First-principles data

r²SCAN predicts that cubic PbAg (Pm-3m) has a volume of 23.7 Å³ per atom. SevenNet-0 (machine-learned potential) gives tetragonal CoCrBi2O6 (P4mm) a volume of 12.2 Å³ per atom. r²SCAN predicts that orthorhombic Al2Co3GeO8 (Imm2) (remark: doubtful) has a volume of 9.8 Å³ per atom. MACE-MPA-0 (machine-learned potential) gives tetragonal ZnNi2O4 (I4_1/a) a volume of 10.2 Å³ per atom. GGA-PBEsol gives cubic Cs2RuCl6 (cesium hexachlororuthenate) (Fm-3m) (uniaxial strain ε = -0.75% along [001]) a volume of 28.5 Å³ per atom. MACE-MPA-0 (machine-learned potential) gives orthorhombic GaNi2As (Pmc2_1) (ε_biax = +1% in the (001) plane) a volume of 14.0 Å³ per atom. PBE+D3(BJ) gives trigonal Al4Se3S (P3m1) (ε_biax = -1% in the (0001) plane) a volume of 23.3 Å³ per atom. PET-OMAD-S (machine-learned potential) predicts that tetragonal Al2GaInN4 (P-42m) (ε_biax = +1% in the (001) plane) has a volume of 11.9 Å³ per atom. GGA-PBEsol predicts that hexagonal Mo3WN4 (P-6m2) has a volume of 9.9 Å³ per atom. GGA-PBE predicts that In4P3Sb (P3m1) has a volume of 28.8 Å³ per atom. GGA-PBEsol gives orthorhombic Hf3SiO8 (Pmmm) a volume of 9.9 Å³ per atom. DFT-LDA gives hexagonal BN (boron nitride) (P6_3/mmc) (ε_biax = -1% in the (0001) plane) a volume of 8.5 Å³ per atom. When unstrained BN (P63/mmc) is measured, the volume is 9.04 Å³/atom (diffraction). MS2 gives triclinic CrSr2N3 (P-1) a volume of 15.6 Å³ per atom. Experimentally, it has a volume of 15.60 Å³/atom (173 K, diffraction). DFT-LDA gives FeNiTe2 (P-3m1) (-1.5% biaxial strain in the (10-10) plane) a volume of 16.8 Å³ per atom. GGA-PBE gives trigonal Pb2CGe (P3m1) a volume of 26.0 Å³ per atom. PBE+D4 predicts that In2AlP2As (P3m1) (at 1 GPa) has a volume of 24.4 Å³ per atom. optB88-vdW predicts that tetragonal LiPN2 (I-42d) has a volume of 9.4 Å³ per atom. In the lab, LiPN2 (I-42d) shows a volume of 9.31 Å³/atom (diffraction). LAK predicts that C15 Rh2Ca has a volume of 18.6 Å³ per atom. MACE-MPA-0 (machine-learned potential) predicts that wurtzite GaN (P63mc) (+3% biaxial strain in the (0001) plane) has a volume of 12.3 Å³ per atom. In the lab, unstrained GaN (P63mc) shows a volume of 11.52 Å³/atom (diffraction). GGA-PBE gives Pb2HfSnO6 (I4/m) a volume of 14.0 Å³ per atom. SevenNet-l3i5 (machine-learned potential) predicts that Ga2NP (P3m1) (-3% biaxial strain in the (0001) plane) has a volume of 15.6 Å³ per atom. GFN1-xTB (tight binding) gives hexagonal TiS2 (titanium(IV) sulfide) (P6_3/mmc) (under 4 GPa) a volume of 16.1 Å³ per atom. As measured, TiS2 (C2/m) at ambient pressure has a volume of 39.12 Å³/atom (diffraction). SevenNet-0 (machine-learned potential) predicts that CdMgGa4O8 (F-43m) (-2% biaxial strain in the (001) plane) has a volume of 11.3 Å³ per atom. rev-vdW-DF2 predicts that rhombohedral ReCl6 (rhenium hexachloride) (R-3) (under 2 GPa) has a volume of 21.7 Å³ per atom.